Computed values

According to DFT (PBEsol), α-PbO2-type SnO2 in Pbcn (biaxially strained by -1.5% in the (100) plane) has a volume of 11.8 Å³ per atom. Measurements on unstrained SnO2 (P42/mnm) find a volume of 11.91 Å³/atom (diffraction).

At the r2SCAN meta-GGA level, MgSiSbAs in I212121 shows a volume of 26.6 Å³ per atom.

At the HSE06+D3 level, C11H24Cl6Ga2Te2 in P-1 (at 1 GPa) shows a volume of 12.1 Å³ per atom.

According to r²SCAN+D3(BJ), C6H4S4 in P21/c (under an applied pressure of 6 GPa) has a volume of 10.9 Å³ per atom. In experiments on C6H4S4 (P21/c) at ambient pressure, the volume is 13.96 Å³/atom (150 K, diffraction).

According to DFT (PBEsol), MgNi2Ga in P42/mmc has a volume of 12.6 Å³ per atom.

According to HSE06 hybrid DFT, AlB2-type MoB2 ([1-100] axis strained uniaxially by +0.5%) has a volume of 8.6 Å³ per atom. As measured, unstrained MoB2 (P6/mmm) has a volume of 8.14 Å³/atom (diffraction).

According to MACE-MPA-0 (machine-learned potential), VCrGaC in P-3m1 has a volume of 11.7 Å³ per atom.

At the DFT-LDA level, KLa2MnO5 in Immm (parallel (FM) spin order) (remark: doubtful) shows a volume of 14.1 Å³ per atom.

According to rMS-RPBEl, ZnN in F-43m has a volume of 11.9 Å³ per atom.

According to r2SCAN meta-GGA, MgCd3SSe3 in P3m1 has a volume of 27.3 Å³ per atom.

At the r2SCAN meta-GGA level, In5Ga2Sb7 in R3m shows a volume of 33.4 Å³ per atom.

At the PET-OMat-S (machine-learned potential) level, Nb7Ge in I4/mmm (+1.5% uniaxial strain along [110]) shows a volume of 18.1 Å³ per atom.